formula	symmetry	case	experiment	theory	remark	result
GaP	No. 166	at a pressure of 8 GPa	GaP (phase not stated) at ambient pressure: hole mass = 0.6 m_e (4 K)	DFT-LDA	-	directional harmonic mean hole mass ⟨1/m_h*⟩⁻¹ 0.240 m₀
Al₃P₂As	No. 25	-	-	DFT (PBEsol)	-	directional harmonic mean hole mass ⟨1/m_h*⟩⁻¹ 0.408 m₀
Ca₂ScAsO₆	No. 87	-	-	DFT (PBEsol)	doubtful	directional harmonic mean hole mass ⟨1/m_h*⟩⁻¹ 1.991 m₀
WS₂	No. 194	uniaxial strain ε = -1.5% along [11̄00]	WS2 (single layer, P63/mmc): hole mass = 0.4 m_e (monolayer, film, 110 K, ARPES)	GFN1-xTB (tight binding)	-	directional harmonic mean hole mass ⟨1/m_h*⟩⁻¹ 0.663 m₀; elastic strain energy 2.447 meV/atom; uniaxial stress σ (positive in tension) -3.092 GPa
Zn2GaAl3O8	R-3m	-	-	DFT (PBEsol)	doubtful	directional harmonic mean hole mass ⟨1/m_h*⟩⁻¹ 0.819 m₀
La2GaScO6	P4/mmm	-	-	DFT-LDA	doubtful	directional harmonic mean hole mass ⟨1/m_h*⟩⁻¹ 0.773 m₀
ZrS₂	No. 137	-	-	vdW-DF-cx	-	directional harmonic mean hole mass ⟨1/m_h*⟩⁻¹ 0.354 m₀
BN	No. 194	(0001) in-plane biaxial strain of +1.2%	-	r2SCAN meta-GGA	doubtful	directional harmonic mean hole mass ⟨1/m_h*⟩⁻¹ 1.250 m₀
InScZnO₄	No. 160	-	-	DFT-LDA	-	directional harmonic mean hole mass ⟨1/m_h*⟩⁻¹ 1.985 m₀; G_H 56.09 GPa; modulus of elasticity (Hill average) 151.6 GPa; single-crystal elastic constant C11 267.4 GPa; single-crystal elastic constant C12 168.8 GPa
PbAl₂HfO₆	No. 44	(010) in-plane biaxial strain of -1%	-	DFT (PBE)	-	directional harmonic mean hole mass ⟨1/m_h*⟩⁻¹ 1.332 m₀; elastic strain energy 2.133 meV/atom; ⟨σ_∥⟩ (tension positive) -2.959 GPa
SnGe₃O₈	No. 65	-	-	PBE+D3	-	directional harmonic mean hole mass ⟨1/m_h*⟩⁻¹ 1.357 m₀
Na₂PdC₂	No. 164	+2.4% equibiaxial strain in (0001), other strain components zero	-	DFT (PBEsol)	doubtful	directional harmonic mean hole mass ⟨1/m_h*⟩⁻¹ 0.730 m₀
LiBiO₃	No. 15	-	-	DFT-LDA	doubtful	directional harmonic mean hole mass ⟨1/m_h*⟩⁻¹ 2.888 m₀
GeSi₃O₈	No. 12	-	-	DFT (PBE)	-	directional harmonic mean hole mass ⟨1/m_h*⟩⁻¹ 1.302 m₀
MoW3S8	Imm2	-	-	optB88-vdW	-	directional harmonic mean hole mass ⟨1/m_h*⟩⁻¹ 0.648 m₀
monoclinic HfO2	P21/c	-	-	DFT (PBE)	-	directional harmonic mean hole mass ⟨1/m_h*⟩⁻¹ 2.400 m₀